L21 Co2MnSi: theory against experiment

Resistivity at 300 K. Measurements give 21.7 μΩ cm (full-Heusler, 300 K, given as conductivity). Calculations give 10.57 μΩ cm with phonons alone in PBEsol, with the spins held in order, at 300 K and 11 μΩ cm with DFT (PBEsol).

Lattice thermal conductivity at 300 K. Experiment gives 79 W/(m K) (thermal conductivity, 300 K, total). Calculations give 32 W/(m K) with DFT (r2SCAN).

Volume. Experiment gives 11.09 Å³/atom (diffraction). Calculations give 10.94 Å³/atom with PBE0, 11.62 Å³/atom with BLYP, 11.17 Å³/atom with SevenNet-l3i5 (machine-learned potential), 10.81 Å³/atom with vdW-DF-cx, 10.97 Å³/atom with hybrid DFT (HSE06), 11.14 Å³/atom with DFT (PBE), 10.79 Å³/atom with r²SCAN+rVV10, 10.85 Å³/atom with TPSS, 10.74 Å³/atom with DFT (PBEsol), 10.7 Å³/atom with AM05, 10.46 Å³/atom with DFT (LDA), 10.88 Å³/atom with DFT (r2SCAN), 10.98 Å³/atom with rev-vdW-DF2 and 11.15 Å³/atom with PET-OMat (a learned potential that was trained on PBE), at its own relaxed structure and not DFT's.

Lattice constant a. In the lab it is 5.65 Å (L2_1 Heusler). Calculations give 5.594 Å with PBE0, 5.569 Å with r²SCAN+D4, 5.584 Å with DFT (r2SCAN), 5.513 Å with DFT (LDA), 5.574 Å with PBE+D3, 5.56 Å with DFT (PBEsol), 5.553 Å with AM05, 5.757 Å with r²SCAN0, 5.601 Å with hybrid DFT (HSE06), 5.594 Å with vdW-DF3-opt2, 5.628 Å with DFT (PBE), 5.571 Å with r²SCAN+rVV10, 5.546 Å with HSEsol and 5.644 Å with BEEF-vdW.

Formation energy. Experiment gives -169.6 kJ/mol, or -0.4394 eV/atom (formation enthalpy, powder, 298 K, high-temperature direct synthesis calorimetry) and -169 kJ/mol, or -0.439 eV per atom (formation enthalpy, at 298 K, by direct synthesis calorimetry). Calculations give -0.486 eV/atom with DFT (PBEsol), -0.511 eV/atom with r²SCAN+rVV10, -0.449 eV/atom with PET-OMat-S (machine-learned potential), -0.43 eV/atom with RPBE, -0.432 eV/atom with DFT (PBE), -0.49 eV/atom with DFT (r2SCAN), -0.426 eV/atom with DFT (LDA), -0.488 eV/atom with AM05, -0.419 eV/atom with r²SCANh, -0.353 eV/atom with PBE0, -0.446 eV/atom with BEEF-vdW, -0.337 eV/atom with hybrid DFT (HSE06), -0.422 eV/atom with rev-vdW-DF2 and -0.45 eV/atom with MACE-MPA-0 (machine-learned potential).

Net moment. In the lab it is 1.275 μB (saturation moment per atom, L2_1 full Heusler), 1.268 μB (saturation moment per atom, L2_1 full Heusler, 4 K, neutron diffraction) and 1.23 μB (saturation moment per atom, L2_1 Heusler). Calculations give 1.252 μB/atom with PBE0, 1.25 μB/atom with PBE+D3, 1.25 μB/atom with DFT (r2SCAN), 1.25 μB/atom with r²SCAN+D3, 1.249 μB/atom with DFT (LDA), 1.25 μB/atom with MS2, 1.25 μB/atom with OFR2, 1.25 μB/atom with SCAN, 1.25 μB/atom with optB86b-vdW, 1.258 μB/atom with HSEsol, 1.25 μB/atom with DFT (PBEsol), 1.259 μB/atom with hybrid DFT (HSE06), 1.25 μB/atom with RPBE and 1.25 μB/atom with DFT (PBE).